Computed values

r2SCAN+D3(BJ) predicts that PtZr2Se3Te2S (#8) has a formation energy of -1.04 eV per atom.
SevenNet-l3i5 (machine-learned potential) gives Fe4Co6Pd5Pt (P-1) a bulk modulus of 152 GPa.
r²SCAN gives YPt2Ge2 (#129) a volume of 18.4 Å³ per atom.
MACE-MPA-0 (machine-learned potential) gives quaternary Heusler MnFeCoGa (F-43m) (+1.5% biaxial strain in the (001) plane, other dimensions held) an energy relative to the unstrained cell of 5.698 meV/atom and a mean in-plane stress, positive in tension of 4.898 GPa.
HSE predicts that Be3Zn4S5Se2 (#160) (+6.75% shear strain between [1-100] and [0001]) has a calculated smallest direct gap of 3.709 eV, an energy relative to the unstrained cell of 9.232 meV/atom and a shear stress of 2.397 GPa.
PET-OMAD-S (machine-learned potential) predicts that Ca3PSb (#59) (remark: without LO-TO splitting) has a highest zone-center phonon of 270 cm⁻¹.
optPBE-vdW gives AuSnSb (#215) (remark: doubtful) a density of states within about 0.4 eV of the Fermi level of 0.377 states/eV per atom and an energy relative to the F-43m order of 8.270 meV/atom.
rev-vdW-DF2 predicts that ZrSnTe10 (#38) (at 8 GPa) (remark: doubtful: it relaxed to a cell whose proportions differ from the given one's by over 8%) has a volume of 27.5 Å³ per atom.
PET-MAD-S 1.6 (machine-learned potential) predicts that TaRh (Pnma) has an energy relative to the Pmma structure of 46.53 meV/atom.
HSE gives RhSn2 (#225) (remark: without LO-TO splitting) a highest zone-center phonon of 165 cm⁻¹.
r²SCAN predicts that NiCo6In (#123) has a formation energy of 0.10 eV per atom.
rev-vdW-DF2 predicts that Ta2S8ICl (#5) has a mean distance from the S site to its first shell of neighbours of 2.474 Å.
HSE gives SrTa2As2O11 (#8) a formation energy of -2.34 eV per atom.
TASK gives RbCaSbCl6 (#149) an electron effective mass of 2.14 electron masses.
SevenNet-l3i5 (machine-learned potential) predicts that UWN4 (#123) has a formation energy of -0.47 eV per atom.
PET-OMat-S (machine-learned potential) gives Cd4SnSe5 (#166) a lowest optical phonon at the zone centre (negative if imaginary) of -26.77 cm⁻¹.
PET-OMat-S (machine-learned potential) gives Mn2SiSe4 (#121) (remark: doubtful: it relaxed to a cell whose proportions differ from the given one's by over 8%) a bulk modulus of 32 GPa.
GGA-PBEsol predicts that Ba2In2O5 (Ima2) (+0.5% biaxial strain in the (001) plane) has a volume of 17.0 Å³ per atom. Experimentally, unstrained Ba2In2O5 (Ima2) has a volume of 16.97 Å³/atom (diffraction).
GGA-PBEsol predicts that Fe5Ge (#164) (+0.5% biaxial strain in the (11-20) plane) has a strain normal to the (11-20) plane of -0.342 %.
GGA-PBEsol gives full-Heusler MnCo2Al (+0.75% biaxial strain in the (001) plane) a magnetic moment of 1.00 μB per atom. Experimentally, unstrained MnCo2Al (Fm-3m) has a saturation moment per atom of 0.99 μB (polycrystal, 5 K, SQUID magnetometry).
HSE gives K2MgZrSe3S (#12) (C2/m order with 44% unlike pairs) a volume of 25.5 Å³ per atom.
r2SCAN+D4 gives CBr4N2S3 (#33) (at 3 GPa) a volume of 20.6 Å³ per atom.
GGA-PBEsol predicts that WCo2Pt (#123) has a formation energy of -0.12 eV per atom.
GGA-PBEsol predicts that CoRu (#164) has a formation energy of 0.34 eV per atom.